Simulation summary

formula, space group, case, functional, remark, result, expt.
IrCo2Ni, P-6m2, -, DFT-PBEsol, -, density of states within about 0.2 eV of the Fermi level 1.296 states/eV per atom; mean Fermi velocity 2.634 10⁵ m/s; spin polarisation near the Fermi level -25.87 %; largest spin moment on one atom 1.700 μB; Drude plasma energy (mean over directions) 5.564 eV; Drude plasma energy (in the basal plane) 6.006 eV, -
KLaRu2Se6, P4/mmm, -, DFT-PBE, -, density of states within about 0.2 eV of the Fermi level 0.998 states/eV per atom; spin polarisation near the Fermi level -6.38 %; largest spin moment on one atom 0.796 μB, -
Ba2ZrRuO6, Fm-3m, on the lattice of Ba2TiRuO6, DFT (r2SCAN), -, density of states within about 0.2 eV of the Fermi level 0.224 states/eV per atom; spin polarisation near the Fermi level -100 %; largest spin moment on one atom 1.098 μB, -
TiVSi4, F222, +1% biaxial strain in the (100) plane, DFT-PBE, -, "density of states within about 0.2 eV of the Fermi level 0.359 states/eV per atom; energy relative to the unstrained cell 3.459 meV/atom; mean in-plane stress, positive in tension 3.713 GPa", -
TiNiAl4, Amm2, +1.5% shear strain between [100] and [001], r2SCAN+rVV10, -, density of states within about 0.2 eV of the Fermi level 0.495 states/eV per atom; energy relative to the unstrained cell 1.010 meV/atom; shear stress 1.502 GPa, -
antiperovskite La3InN, Pm-3m, -, MS2, -, density of states within about 0.2 eV of the Fermi level 0.485 states/eV per atom, -
PtTe2, P-3m1, -, PBE+D3(BJ), -, "density of states within about 0.2 eV of the Fermi level 0.434 states/eV per atom; Drude plasma energy (mean over directions) 5.024 eV; Drude plasma energy (in the basal plane) 5.215 eV; Drude plasma energy (along c) 4.620 eV; resistivity times mean free path, ρλ (mean over directions) 15.27 10⁻¹⁶ Ω m²; resistivity times mean free path, ρλ (in the basal plane) 14.72 10⁻¹⁶ Ω m²", "plasma energy 3.43 eV (in the basal plane, 10 K, Drude-Lorentz fit to infrared conductivity), plasma energy 3.43 eV (in the basal plane, at 10 K, from infrared reflectivity, on a single crystal)"
CoAu2Ag, Pmm2, "(001) biaxial strain, ε = +1.5%", DFT (LDA), -, density of states within about 0.2 eV of the Fermi level 1.212 states/eV per atom; mean Fermi velocity 2.483 10⁵ m/s; spin polarisation near the Fermi level -73.41 %; largest spin moment on one atom 1.766 μB, -
WMn2Sn, Fm-3m, -, revPBE, doubtful, density of states within about 0.2 eV of the Fermi level 0.308 states/eV per atom, -
Co3Cu3Sb2, P-4m2, -, DFT (r2SCAN), -, density of states within about 0.2 eV of the Fermi level 0.453 states/eV per atom; spin polarisation near the Fermi level -36.26 %; largest spin moment on one atom 1.636 μB, -
Pt6GeSi2, P-6, +3% biaxial strain in the (0001) plane, rSCAN, -, density of states within about 0.2 eV of the Fermi level 0.185 states/eV per atom, -
Ni3Ir, Pmm2, on the lattice of Ru3Ir, DFT-PBEsol, -, density of states within about 0.2 eV of the Fermi level 1.924 states/eV per atom; mean Fermi velocity 1.691 10⁵ m/s; spin polarisation near the Fermi level -55.30 %; largest spin moment on one atom 0.847 μB, -
Ni3In2Sb2, C2/m, -, DFT-PBEsol, -, density of states within about 0.2 eV of the Fermi level 0.420 states/eV per atom, -
In2SbBi, P2_1/m, "biaxially strained by +2.4% in the (001) plane, cell otherwise fixed", DFT-PBEsol, -, "density of states within about 0.2 eV of the Fermi level 0.285 states/eV per atom; mean in-plane stress, positive in tension 1.884 GPa", -
Y3ScHg4, Im-3m, -, DFT-PBE, -, density of states within about 0.2 eV of the Fermi level 1.099 states/eV per atom; shear modulus (Hill average) 26.98 GPa; Young's modulus (Hill average) 71.41 GPa; elastic constant C11 89.36 GPa; elastic constant C12 56.28 GPa; elastic constant C44 37.46 GPa, -
Au5Sb, R32, -, DFT-PBE, -, density of states within about 0.2 eV of the Fermi level 0.289 states/eV per atom, -